wurtzite InAs (P63mc) | MACE-MPA-0+D3(BJ) (machine-learned potential) | volume per atom 28.8 Å³/atom; vs experiment: InAs (F-43m): volume 27.79 Å³/atom (diffraction)
rubidium manganese selenide Rb2MnSe2 (Ibam), +1.8% [010]/[100] shear strain | DFT (LDA) | net spin moment 1.00 Bohr magnetons per atom
intermetallic MnCo (P-6m2) | AM05 | average DOS within approximately ±0.2 eV of the Fermi level 1.301 states/eV per atom | average Fermi velocity 3.145 10⁵ m/s
CsFeSe2O8 (P321) | PBE+U | unit cell dimension a 5.475 Å | lattice parameter c 8.836 Å
Cu2MnGaSe4 (I-4), -0.5% uniaxial strain along [001] | DFT (LDA) | theoretical energy band gap 0.00 eV
luzonite-type In0.25Ga0.75As | DFT (LDA) | volume per atom 23.8 Å³/atom
Tl3AsS3 (R3m), under biaxial strain of +2% in the (11-20) plane | DFT-PBEsol | hole eff. mass (directional harmonic avg.) 0.474 m_e | E_strained − E_unstrained 2.219 meV atom⁻¹ | average in-plane stress (σ_xx + σ_yy)/2 (tensile > 0) 0.709 GPa
lithium metaniobate (LiNbO3) (C2/m) | DFT-PBE | theoretical energy band gap 3.64 eV; vs experiment: LiNbO3 (R3c): band gap 4.0 eV (approximate value)
intermetallic CoFe (Cmm2), under biaxial strain of +1.5% in the (010) plane | WC | total density of states (TDOS) at E_F 1.004 states/eV per atom | electron spin polarization in an energy window around E_F -65.34 % | maximum atom-resolved spin moment 2.578 Bohr magnetons; vs experiment: unstrained CoFe (Pm-3m): ordered moment 2.8 μB (for Fe, ordered alloy, approximate, neutron diffraction and magnetization)
RbCuMnN2 (P-4m2) | DFT-PBE | average DOS within approximately ±0.2 eV of the Fermi level 0.403 states/eV per atom | electron spin polarization in an energy window around E_F 86.63 % | maximum atom-resolved spin moment 2.956 Bohr magnetons
Te2MoO9 (P4/mmm) | DFT-PBE | heat of formation -1.06 eV atom⁻¹
GeTi2O6 (C222) | DFT-PBE (remark: doubtful) | hole eff. mass (directional harmonic avg.) 2.346 m_e